compound, space group, case, functional, volume [Å³/atom], experimental value
ordered In0.5Al1.5O3, Cm, -, DFT (r2SCAN), 10.5, -
Co4NiSi10, R-3m, -, GFN1-xTB (tight binding), 13.9, -
ScFeO3, R3m, -, MACE-MPA-0 (machine-learned potential), 12.9, -
NbSb2, C2/m, -1.2% biaxial strain in the (010) plane, PET-OMAD-S (machine-learned potential), 21.9, unstrained NbSb2 (C2/m): volume 22.35 Å³/atom (diffraction)
InGa3N4, P3m1, -0.8% uniaxial strain along [0001], DFT-PBE, 12.8, -
ordered Ge0.25Si0.75, P3m1, -1.2% (0001) biaxial strain, DFT-PBEsol, 20.2, -
Pb2ZrTiO6, I4mm, -, DFT-PBEsol, 13.3, -
Rb2AgAsO4, P21/m, -, DFT-PBEsol, 17.6, -